DFT results

compound; space group; case; theory; remark; result; experimental value
HfP2S6; Fdd2; -; DFT-r2SCAN; -; mean atomic volume 27.7 Å³/atom; -
gypsum (CaSO4·2H2O); -; -; DFT-HSE06; -; calculated E_g (direct) 7.90 eV; -
ordered Sr0.75Ca0.25S(010) surface; No. 65; -; r2SCAN+rVV10; -; surface formation energy 0.58 J m-2; -
Ca5Si2N6; No. 15; -; DFT-r2SCAN; -; ΔE_f -1.35 eV/atom; -
PbMg2F6; No. 123; -; DFT-r2SCAN; -; bulk elastic modulus 84 GPa; -
InGa7As8; F-43m; -; DFT-r2SCAN; -; ΔE_f -0.43 eV/atom; -
LiZnPS4; I-4; (100) surface; DFT-r2SCAN; -; surface formation energy 0.33 J m-2; -
Al2Te2Se; No. 44; -; DD-r2SCANH with spin-orbit coupling; -; calculated bandgap energy 3.14 eV; -
perovskite YVO3; No. 62; -; r2SCAN+rVV10; -; "shear modulus μ 93 GPa; Young modulus 242 GPa"; -
Mn6FeZnN2; P4/mmm; -; PBEsol+DMFT at 600 K with a fixed double counting, paramagnetic; -; "gap in the paramagnetic DMFT spectral function 0.0 eV; max. local √⟨m_z²⟩ (DMFT) 3.93 Bohr magnetons; maximum persistent local magnetic moment along one axis in the paramagnetic state (DMFT) 3.81 Bohr magnetons"; -
BiSb; No. 160; -; r2SCAN+rVV10; -; bulk elastic modulus 38 GPa; -
TaIr2Zn; No. 139; -; DFT-r2SCAN; -; calculated bandgap energy 0.00 eV; -
Y2ZrN3; No. 12; -; the RPA on formation and cohesion (on r2SCAN's orbitals); from hcp Zr; formation energy E_f at the RPA level -1.91 eV/atom; -
Cr5B3; I4/mcm; -; r2SCAN+DMFT at 600 K with a fixed double counting, paramagnetic; -; "gap in the paramagnetic DMFT spectral function 0.0 eV; DMFT mass renormalization 1.25; Sommerfeld parameter γ per f.u. in dynamical mean-field theory (DMFT) 15.5 mJ/(mol K²); max. local √⟨m_z²⟩ (DMFT) 1.87 Bohr magnetons; maximum persistent local magnetic moment along one axis in the paramagnetic state (DMFT) 0.16 Bohr magnetons"; band gap 0 eV (metallic, no gap)
ZrNb3C4; No. 166; compare: mixture; PBEsol against the same mixture relaxed again; -; E(compound) − E(competing-phase mixture) in PBEsol 13 meV/atom; -
Ge3C6O6N2H14; No. 18; -; HSE06+D3; -; mean atomic volume 9.3 Å³/atom; volume 9.65 Å³/atom (295 K, diffraction)
Li2B2S5; No. 63; -; r2SCAN+rVV10; -; ΔE_f -0.82 eV/atom; -
ErFeIr; No. 74; -; r2SCAN+DMFT at 600 K with a fixed double counting; "4f levels left out; 4f moments left out"; "magnetic-ion character at the poorer band edge in DMFT, set to 0 if gapless or if a wide band determines the gap 0.00 %; mean persistent Fe moment (DMFT) 1.65 Bohr magnetons"; -
phenacite (Be2SiO4); -; -; the RPA on the volume (on r2SCAN's orbitals); -; RPA equilibrium volume 8.81 Å³/atom; volume 8.82 Å³/atom (diffraction)
Ta4BeB3; Pmm2; (112) surface; DFT-r2SCAN; -; surface formation energy 3.63 J m-2; -
SrLa2Al2O7; Cmmm; -; G0W0@r2SCAN (with r2SCAN's spin-orbit coupling added); -; "calculated spin-orbit-corrected G0W0 minimum direct gap 5.54 eV; calculated energy of the minimum direct gap above E_g in G₀W₀ with SO coupling 0.00 eV"; -
Ba3Y4O9; No. 155; -; r2SCAN+rVV10; -; calculated bandgap energy 3.80 eV; Ba3Y4O9 (R3): band gap 5.59 eV (powder, diffuse reflectance)
MnSb2F12; No. 2; -; DFT-HSE06; -; "calculated E_g (direct) 4.31 eV; calculated band gap including spin-orbit coupling 4.32 eV"; -
LiLaNi(010) surface; No. 62; without spin polarization; DFT-r2SCAN; perhaps lowered by a distortion; surface formation energy 0.78 J m-2; -
Nb5Te4; No. 87; -; DFT-r2SCAN; -; "shear modulus μ 42 GPa; Young modulus 107 GPa"; -
Heusler Co2TiAl; -; -; DFT-r2SCAN; -; "shear modulus μ 123 GPa; Young modulus 299 GPa"; -
cubic perovskite CsCaCl3; No. 221; -; r2SCAN+rVV10; -; magnetization M 0.00 Bohr magnetons per atom; -
Zr3RhO; No. 63; -; DFT-r2SCAN; -; "theoretical density 7.76 g cm⁻³; atomization energy per atom 6.62 eV/atom; total density of states (TDOS) at E_F 0.464 per eV per atom"; -
K2NaAs; No. 194; -; DFT-HSE06; -; calculated bandgap energy 0.75 eV; -
Rb2KMg3H9; No. 166; -; DFT-r2SCAN; -; "theoretical density 2.19 g cm⁻³; energy above the convex hull of competing phases 14 meV/atom; atomization energy per atom 2.23 eV/atom"; -
YHf2N3(10-11) surface; No. 164; -; DFT-r2SCAN; -; surface formation energy 1.99 J m-2; -
Sc5S2; No. 15; -; DFT-r2SCAN; -; "shear modulus μ 28 GPa; Young modulus 75 GPa"; -